When Sc2Ag2AlGa [No. 38] is calculated with PBEsol, the calculated band gap E_g is 0.00 eV.
When Ga2AlBP4 [R3m] is calculated with PET-OMAD-S (machine-learned potential), the volume is 17.9 Å3/atom.
When LiYTeSe [No. 160] is calculated with LDA, the E_form is -1.53 eV atom⁻¹.
We ran evGW0@r2SCAN on Li5AlO4 [P2/m] and found that its calculated band gap E_g is 8.42 eV.
We ran PET-OMat-S (machine-learned potential) on SrMgAgSn2 [No. 119] (remark: without LO-TO splitting) and found that its top zone-centre optical mode is 222 cm^-1.
We ran PBEsol on In2SnS [No. 122] (biaxially strained by +0.75% in the (001) plane) and found that its energy relative to the unstrained structure is 0.489 meV atom⁻¹ and its mean biaxial stress (tension positive) is 0.345 GPa.
We ran PBEsol on W3C2 [R-3c] and found that its electronic DOS in a window of about ±0.2 eV centered on the Fermi energy is 0.599 states/eV per atom.
We ran PBEsol on ScIr2Ga [No. 225] (biaxially strained by +1% in the (110) plane) and found that its electronic DOS in a window of about ±0.2 eV centered on the Fermi energy is 0.114 states/eV per atom, its energy relative to the unstrained structure is 3.402 meV atom⁻¹ and its mean biaxial stress (tension positive) is 3.628 GPa.
When ZrCuAl2 [No. 123] is calculated with AM05, the E_form is -0.43 eV atom⁻¹.
We ran optB86b-vdW on Ti2NbV2Fe [No. 12] (biaxially strained by -3% in the (100) plane) (remark: doubtful: the average over energy may be far from the value at the Fermi level itself, and can even change the other way) and found that its electronic DOS in a window of about ±0.2 eV centered on the Fermi energy is 0.906 states/eV per atom.
We ran r2SCANh+SOC on HgZn3S3Te [R3m] (+0.8% uniaxial strain along [1-100]) and found that its energy relative to the unstrained structure is 0.249 meV atom⁻¹ and its σ (uniaxial, tension positive) is 0.546 GPa.
We ran HSE06 on MgLiCuSnS4 [No. 82] and found that its density ρ is 3.309 g/cm³, its mean nearest-neighbour (NN) spacing is 2.375 Å, its lattice constant a is 5.565 Å, its unit-cell edge length c is 11.07 Å, its average distance from Cu to its 4 nearest neighbors is 2.344 Å and its average distance from Li to its 4 nearest neighbors is 2.413 Å.
We ran HSE12s on ZrRh2Au [No. 123] (lattice fixed to that of ZrRh2Cu) (remark: without LO-TO splitting) and found that its top zone-centre optical mode is 245 cm^-1.
We ran rSCAN on YAu3P [No. 99] and found that its volume is 19.6 Å3/atom.
When La2S3 [Pnma] is calculated with MACE-MPA-0+D3(BJ) (machine-learned potential), the E_form is -2.37 eV atom⁻¹. Experimentally, it has a formation enthalpy of -1184 kJ/mol.
We ran N12 on Pb5SnTe6 [C2/m] (+2.25% biaxial strain in the (100) plane) and found that its volume is 34.4 Å3/atom.
We ran LDA on BaCaSn [No. 62] and found that its calculated band gap E_g is 0.19 eV.
We ran r²SCAN on NiCu [No. 51] (lattice fixed to that of PtCu) and found that its total magnetic moment per atom is 0.30 μ_B/atom.
When Ti2VAlN2 [Imm2] is calculated with PBEsol, the lowest zone-centre optic mode frequency (negative when imaginary) is 183.8 cm^-1.
When HfSiGe2O8 [No. 35] is calculated with HSE06, the calculated direct gap E_g,dir is 4.297 eV.
We ran PBEsol+DMFT on HfMnAu4 [No. 12] ([010]–[100] shear strain: +1.5%) and found that its largest paramagnetic-state d-shell local moment at long times is 3.932 Bohr magnetons and its max. d-shell μ_inst is 4.014 Bohr magnetons.
We ran HSE06 on BaSrAsSbO6 [No. 8] (remark: doubtful) and found that its hole effective mass (harmonic mean over directions) is 0.790 m₀.
We ran PET-OMAD-S+D3(BJ) (machine-learned potential) on GeSi7C8 [P-4m2] and found that its volume is 10.3 Å3/atom.
When PtPd2Si2 [No. 127] is calculated with MACE-MPA-0 (machine-learned potential), the second-order elastic constant C44 is 8.53 GPa, the ν (Hill average) is 0.453, the longitudinal sound speed in the polycrystalline material is 4.284 km/s, the transverse elastic wave velocity in the polycrystal is 1.254 km/s and the θ_D^el is 173.2 K.
When GaB3As3Bi [No. 156] is calculated with PET-OMAD-S (machine-learned potential), the second-order elastic constant C44 is 51.03 GPa, the ν (Hill average) is 0.258, the longitudinal sound speed in the polycrystalline material is 5.286 km/s, the transverse elastic wave velocity in the polycrystal is 3.018 km/s and the θ_D^el is 385.6 K.
We ran r²SCAN on Li2ZnSnSeTe3 [No. 8] and found that its volume is 29.4 Å3/atom.
We ran BEEF-vdW on TiMoReS6 [No. 8] (P = 4.5 GPa) and found that its volume is 17.2 Å3/atom.
When Zn4Hf3SnO12 [No. 2] is calculated with r²SCAN, the average distance from Sn to its 6 nearest neighbors is 2.070 Å.
We ran r²SCAN on CsZnBiF6 [P312] (-1.5% biaxial strain in the (10-10) plane, other dimensions held) and found that its lowest zone-centre optic mode frequency (negative when imaginary) is -66.95 cm^-1, its mean high-frequency relative permittivity is 2.241 and its static refractive index n(0) averaged over directions is 1.497.
When KCs4CuO2Se [No. 123] is calculated with WC (remark: doubtful), the hole effective mass (harmonic mean over directions) is 2.115 m₀.
When Mn2SnSe4 [Cmmm] is calculated with MACE-MPA-0 (machine-learned potential), the volume is 23.0 Å3/atom.
When ZrAl2Ge [No. 139] is calculated with LDA, the electronic DOS in a window of about ±0.2 eV centered on the Fermi energy is 0.407 states/eV per atom and the mean Fermi velocity ⟨v_F⟩ is 5.108 10⁵ m/s.